DFT results

crystal  symmetry  case  method  remark  result  expt.
tungsten digermanide  No. 139  Zr on the W site, on 1 of 9 sublattice sites  r2SCAN  -  a-axis length 3.341 Å; length of lattice vector c 8.257 Å; average distance from the impurity site to the 10 nearest atoms 2.774 Å; relative change in volume per atom 2.017 %  -
Co2FeNi  No. 160  -  PBEsol  -  a-axis length 2.460 Å; length of lattice vector c 24.26 Å; D_calc 9.106 g/cc; nearest-neighbor distance averaged over all atoms 2.440 Å; smallest interatomic separation 2.420 Å  -
Si13Sn  No. 119  -  r2SCAN  -  a-axis length 3.898 Å; length of lattice vector c 38.72 Å  -
Mn5Si3-type Si3Zr5  -  Cr on the Zr site (8-fold site), on 1 of 20 sublattice sites  r2SCAN  -  a-axis length 7.946 Å; length of lattice vector c 5.516 Å; average distance from the impurity site to the 8 nearest atoms 2.697 Å; relative change in volume per atom -2.260 %  -
silver aluminum telluride  No. 122  S on the Te site, on 1 of 16 sublattice sites  r2SCAN  -  a-axis length 6.343 Å; length of lattice vector c 11.95 Å; average distance from the impurity site to the 4 nearest atoms 2.464 Å; relative change in volume per atom -2.217 %  -
O4PtSn  No. 109  -  HSE06  -  a-axis length 6.547 Å; length of lattice vector c 6.356 Å; D_calc 9.210 g/cc; nearest-neighbor distance averaged over all atoms 1.998 Å; smallest interatomic separation 1.980 Å  -
L12 Pd3Ti  -  Cd on the Ti site, on 1 of 8 sublattice sites  r2SCAN  -  a-axis length 3.910 Å; average distance from the impurity site to the 12 nearest atoms 2.823 Å; relative change in volume per atom 0.911 %  -
cadmium ferrite  No. 141  -  r2SCAN  -  a-axis length 6.120 Å; length of lattice vector c 8.823 Å  -
Heusler AlHfPd2  No. 225  -  r2SCAN  -  a-axis length 6.379 Å; D_calc 10.71 g/cc; nearest-neighbor distance averaged over all atoms 2.762 Å; smallest interatomic separation 2.762 Å  a = 6.373 Å (polycrystal, powder X-ray diffraction)
BiLaTeY  No. 160  Br on the Te site, on 1 of 7 sublattice sites  r2SCAN  -  a-axis length 4.531 Å; length of lattice vector c 22.14 Å; average distance from the impurity site to the 6 nearest atoms 3.292 Å; relative change in volume per atom -0.496 %  -
BiK4O12Ta3  No. 229  Ti on the Ta site, on 1 of 6 sublattice sites  r2SCAN  -  a-axis length 8.047 Å; average distance from the impurity site to the 6 nearest atoms 1.996 Å; relative change in volume per atom -0.341 %  -
AlZnZr2  No. 139  Ga on the Al site, on 1 of 8 sublattice sites  r2SCAN  -  a-axis length 4.353 Å; length of lattice vector c 7.922 Å; average distance from the impurity site to the 12 nearest atoms 2.989 Å; relative change in volume per atom -0.213 %  -
K2BF6  Cm  O substituting for F (site 4 of 4), 16.7% O  r2SCAN  doubtful  a-axis length 9.792 Å; b-axis length 5.358 Å; length of lattice vector c 5.136 Å  -
CuN2P  No. 122  Mo on the P site, 25% Mo substitution  r2SCAN  -  a-axis length 4.473 Å; length of lattice vector c 8.163 Å; average distance from the impurity site to the 4 nearest atoms 1.937 Å; relative change in volume per atom 6.695 %  -
CdHgMg2Se4  No. 8  -  HSE06  -  a-axis length 14.21 Å; b-axis length 4.297 Å; length of lattice vector c 7.387 Å; D_calc 5.069 g/cc; nearest-neighbor distance averaged over all atoms 2.599 Å; lattice angle β of the conventional cell 100.2 deg  -
Pd3Au2Al  C2/m  -  r2SCAN  -  a-axis length 4.172 Å; b-axis length 12.54 Å; length of lattice vector c 7.121 Å  -